Ba5Sr4 in I4/mmm, (100)-oriented surface, film thickness 7.2 Å / HSE / E_vac − EF: 2.46 eV
La3Y2Sn3 in P63/mcm, In_Sn, 1/12 substitution / PET-OMAD-S (machine-learned potential) / energy of substitution: 0.83 eV
chalcopyrite CuAlSe2 in I-42d, Ti substituting for Cu, 1 in 10 / HSE (remark: doubtful) / computed widest DOS gap near the Fermi level EF: 1.779 eV / total spin magnetic moment of the cell: 3 Bohr magnetons; vs experiment: undoped CuAlSe2 (I-42d): band gap 2.7 eV
ScGa3Al3N7 in Cm, Zn_Al (site 2 of 3), 1/9 substitution / GGA-PBEsol / total spin magnetic moment of the cell: 0.935 Bohr magnetons / maximum site-projected spin moment: 0.151 Bohr magnetons
Pb7S2Se2Te3 in P-1, neutral Se_Te (site 2 of 2), pure-element reservoirs, 28-atom supercell / LAK (remark: doubtful: it includes the strain energy of another functional's geometry) / formation energy: -0.64 eV
Cs2Ga2As2O, slab model of the (110) surface, approximately 8 Å thick, indexed in the ordered unit cell, with Rb on the outermost Cs sites / HISS / electron affinity: 1.64 eV
Co2Zr3Si4 in C2/m / SevenNet-0 (machine-learned potential) / bulk elastic modulus: 156 GPa
Nb2Fe in I4/mcm, (100)-oriented surface, film thickness 12.0 Å / MEAM (force field) / E_surf: 1.99 J/m2
CoCuAl3 in R3m, (11-20)-oriented surface, film thickness 6.8 Å / GGA-PBEsol / density of states N(E) averaged over approximately EF ± 0.2 eV: 0.633 states/eV per atom / spin polarisation near the Fermi level: -33.50 % / maximum site-projected spin moment: 1.470 Bohr magnetons
MgMn2Cl6 in C2/m, sheet, 2 layers / DFT-LDA (remark: not the ground state) / net magnetization: 1.11 Bohr magnetons per atom
Ba2AuCu in R3m, (11-20)-oriented surface, film thickness 4.5 Å / GGA-PBEsol / E_vac − EF: 2.76 eV
HRhS2 in Pmn21 / TM / electron band mass: 0.34 m0
ordered In0.5Al0.5As0.5Sb0.5 in Pmn21, (100)-oriented surface, film thickness 6.5 Å / HSE / E_surf: 0.54 J/m2
TiTaNbMn3 in I4/mmm / GAM / computed band-gap energy: 0.00 eV
La6NiSn2 in P31m, neutral Sn vacancy, 27-atom cell, from the pure elements / HSE (remark: doubtful: it includes the strain energy of another functional's geometry) / formation energy: 2.96 eV
Ti2Ta2Pt4Al5Cu3 in Fmm2 / EAM (force field) (remark: doubtful: it relaxed to a cell whose proportions differ from the given one's by over 8%) / highest Γ-point phonon frequency of the simulation cell: 329.2 cm^-1
TiCoPtAl in I-4m2, Nb_Ti, 1/8 substitution / GGA-PBEsol / energy of substitution: 1.19 eV
La2AsSe in I41/amd, (001)-oriented surface, film thickness 9.1 Å / r²SCAN+SOC / density of states N(E) averaged over approximately EF ± 0.2 eV: 0.419 states/eV per atom
Rb2MnF5 in P4/mmm / r²SCAN (remark: not the ground state) / bulk elastic modulus: 25 GPa
NiPd2Fe in P4/mmm / HSE (remark: doubtful: it includes the strain energy of another functional's geometry) / Ni3Fe–Pd3Fe mixing energy (Pm-3m endmembers as reference): 9.959 meV/atom
La3ScAs4Te4 in Pm / r²SCAN / ScAsTe–LaAsTe mixing energy (Pnma endmembers as reference): 20.35 meV/atom
Pb2HgSnSe4 in P2/m / PET-MAD-S 1.6 (machine-learned potential) / bulk elastic modulus: 51 GPa
fluorite calcium difluoride / PET-OMat-S+D3(BJ) (machine-learned potential) / volume per atom: 13.7 Å³ per atom; vs experiment: volume 13.50 Å³/atom (100 K, diffraction)
MgW4Ir5 in P4/mmm / r²SCAN / heat of formation: -0.32 eV per atom
Ta3Mo13 in Amm2, Sc substituting for Ta (site 1 of 2), 1 in 6 / GGA-PBEsol / density of states N(E) averaged over approximately EF ± 0.4 eV: 0.548 states/eV per atom
CaNi3Al2 in P6/mmm, neutral Al_Ni, pure-element reservoirs, 36-atom supercell / BEEF-vdW (remark: doubtful: it includes the strain energy of another functional's geometry) / formation energy: 0.88 eV
Y3Pd2Sn3 in P31m, Co_Pd, 1/6 substitution / GGA-PBEsol / energy of substitution: 1.38 eV
NbAu2 in P6/mmm / optB86b-vdW / density of states N(E) averaged over approximately EF ± 0.4 eV: 0.386 states/eV per atom
TiAgZn6 in P4/mmm, Al substituting for Zn (next to 2 Ag, 2 Ti and 8 Zn), 1 in 24 / GGA-PBEsol / density of states N(E) averaged over approximately EF ± 0.4 eV: 0.375 states/eV per atom
Mg3Y3Cu2Ga in P-62m / GGA-PBEsol / minimum optical phonon frequency ω_min at the Γ point (imaginary modes negative): 88.54 cm^-1
TaVMo6 in P4/mmm, neutral vanadium-on-molybdenum antisite defect (site 2 of 3), 32-atom simulation cell / GGA-PBEsol / density of states N(E) averaged over approximately EF ± 0.4 eV: 0.555 states/eV per atom
ordered Hg0.2Zn0.8Te in I-4m2 / PET-MAD-S 1.6+D3(BJ) (machine-learned potential) (remark: without LO-TO splitting) / highest-frequency Γ mode without LO–TO splitting: 200 cm^-1